Calculated properties

We ran PBEsol on A15 Cr<sub>3</sub>Ge (-1% [111] uniaxial strain) and found that its volume per atom is 11.6 Å³/atom. We ran PBEsol on In<sub>2</sub>Fe<sub>6</sub>N (Fm-3m) and found that its volume per atom is 11.8 Å³/atom. When simple cubic Si ((001)-plane biaxial strain: +1.5%) is calculated with optB88-vdW (remark: doubtful: the k-mesh, or the interpolation on it, may be too coarse), the volume per atom is 17.6 Å³/atom. Experimentally, unstrained Si (Fd-3m) has a volume of 20.02 Å³/atom (298 K, diffraction). We ran HSE06+D3(BJ) on C<sub>12</sub>Cl<sub>8</sub>N<sub>4</sub>O<sub>2</sub> (C2/m) and found that its volume per atom is 16.1 Å³/atom. When CH<sub>4</sub>P<sub>2</sub>Se (P2<sub>1</sub>2<sub>1</sub>2) (P = 0.5 GPa) is calculated with r2SCAN+D3(BJ), the volume per atom is 15.0 Å³/atom. We ran PBEsol on GaAl<sub>3</sub>Au<sub>2</sub>Rh<sub>4</sub>Mn<sub>2</sub>Ti<sub>4</sub> (Fmm2) (-3% [010] uniaxial strain) and found that its volume per atom is 13.9 Å³/atom. When L12 Pt<sub>3</sub>Ti (Pm-3m) (-2% [110] uniaxial strain) is calculated with PBEsol, the volume per atom is 14.7 Å³/atom. When unstrained Pt3Ti (Pm-3m) is measured, the volume is 14.80 Å³/atom (diffraction). We ran PBEsol on ZrFeCo4 (F-43m) and found that its volume per atom is 12.2 Å³/atom. We ran PBEsol on Pb<sub>2</sub>TiMnLa (I-4m2) (remark: not the ground state; doubtful) and found that its volume per atom is 24.0 Å³/atom. We ran PBEsol on WSe<sub>3</sub> (C2/m) and found that its volume per atom is 22.5 Å³/atom. We ran PET-MAD-S 1.6 (machine-learned potential) on MgCaRb<sub>2</sub>Sb<sub>2</sub> (P-4m2) and found that its volume per atom is 37.2 Å³/atom. When Pb<sub>2</sub>NiSr (Cmcm) (P = 3 GPa) is calculated with vdW-DF-cx, the volume per atom is 24.9 Å³/atom. We ran HSE06 on LaB<sub>2</sub>C (R-3m) and found that its volume per atom is 12.8 Å³/atom. We ran PBEsol on GeSiO<sub>4</sub> (Cmmm) and found that its volume per atom is 8.6 Å³/atom. We ran PBEsol on CrTi<sub>5</sub> (Cmmm) and found that its volume per atom is 15.6 Å³/atom. When Mg6MnO8 (Fm-3m) is calculated with PET-OMat-S (machine-learned potential), the volume per atom is 10.2 Å³/atom. We ran HSE06 on Au4In3Sn3Sb2 (R3m) (+1% biaxial strain in the (0001) plane) and found that its volume per atom is 25.1 Å³/atom. We ran PBEsol on KLiNb2S6 (R3) and found that its volume per atom is 25.0 Å³/atom. When Sn4SiCGe4 (P1) (at 4 GPa) is calculated with PET-OMat-S+D3(BJ) (machine-learned potential), the volume per atom is 22.6 Å³/atom. We ran PBEsol on CdTiO3 (I4/mcm) and found that its volume per atom is 11.0 Å³/atom. Experiment gives CdTiO3 (Pna21) a volume of 11.03 Å³/atom (diffraction). When InRu<sub>2</sub>Ta (Fm-3m) is calculated with LDA, the volume per atom is 15.3 Å³/atom. We ran r2SCAN on Ti<sub>8</sub>C<sub>2</sub>N<sub>3</sub> (C2/m) and found that its volume per atom is 11.9 Å³/atom. When SrTiIrAl (F-43m) is calculated with N12, the volume per atom is 17.9 Å³/atom. When V<sub>2</sub>O<sub>5</sub> (I4/mmm) is calculated with r2SCAN+rVV10, the volume per atom is 11.6 Å³/atom. Experimentally, V2O5 (Pmmn) has a volume of 12.80 Å³/atom (292 K, diffraction). When TiSiGe (Fdd2) (+3% [100] uniaxial strain) is calculated with PBEsol, the volume per atom is 15.0 Å³/atom. When TaTiO<sub>4</sub> (I-4m2) ((001)-plane biaxial strain: -0.8%) is calculated with PBEsol, the volume per atom is 12.2 Å³/atom. When Ni3Ga (I4/mmm) (-1.5% uniaxial strain along [110]) is calculated with PBEsol, the volume per atom is 10.9 Å³/atom. We ran PBEsol on Mo<sub>2</sub>VRuN<sub>2</sub> (Amm2) and found that its volume per atom is 11.5 Å³/atom. We ran HSE06+D3 on C<sub>4</sub>H<sub>7</sub>BrINS<sub>2</sub> (Cc) and found that its volume per atom is 14.6 Å³/atom. Experimentally, it has a volume of 14.56 Å³/atom (293 K, diffraction). We ran PBEsol on BeCd<sub>7</sub>S<sub>6</sub>Se<sub>2</sub> (P3m1) ((11-20)-plane biaxial strain: -2%) and found that its volume per atom is 23.7 Å³/atom. When ZnAl2Se4 (R-3m) (+2% biaxial strain in the (0001) plane) is calculated with rev-vdW-DF2, the volume per atom is 24.4 Å³/atom. When unstrained ZnAl2Se4 (I-4) is measured, the volume is 23.58 Å³/atom (diffraction). When CdK<sub>2</sub>SiTe<sub>4</sub> (Fmm2) is calculated with HSE06, the volume per atom is 33.8 Å³/atom.